{"compound": "Pd33Se4", "space_group": "No. 65", "method": "r2SCAN+rVV10", "ΔHf [eV atom⁻¹]": 0.0}
{"compound": "ScTiCu2As3", "space_group": "R3m", "method": "r2SCAN", "ΔHf [eV atom⁻¹]": -0.7}
{"compound": "Pd4Sc3Y4", "space_group": "No. 36", "method": "r2SCAN", "ΔHf [eV atom⁻¹]": -0.6}
{"compound": "Ni3Ga2Al", "space_group": "P6/mmm", "method": "r2SCAN", "ΔHf [eV atom⁻¹]": -0.4}
{"compound": "Li4NiO12Sn4", "space_group": "No. 7", "method": "r2SCAN", "ΔHf [eV atom⁻¹]": -1.8}
{"compound": "Bi2Se3", "space_group": "No. 186", "expt.": "Bi2Se3 (R-3m): formation enthalpy -139.6 kJ/mol (powder, 298 K, EMF of concentration cells)", "method": "vdW-DF3-opt2", "ΔHf [eV atom⁻¹]": -0.4}
{"compound": "C3Pt2Ti2W2", "space_group": "No. 164", "method": "r2SCAN", "ΔHf [eV atom⁻¹]": -0.5}
{"compound": "kotulskite (PdTe)", "space_group": "No. 194", "expt.": "formation enthalpy -39 kJ/mol (298 K)", "method": "PBEsol", "ΔHf [eV atom⁻¹]": -0.4}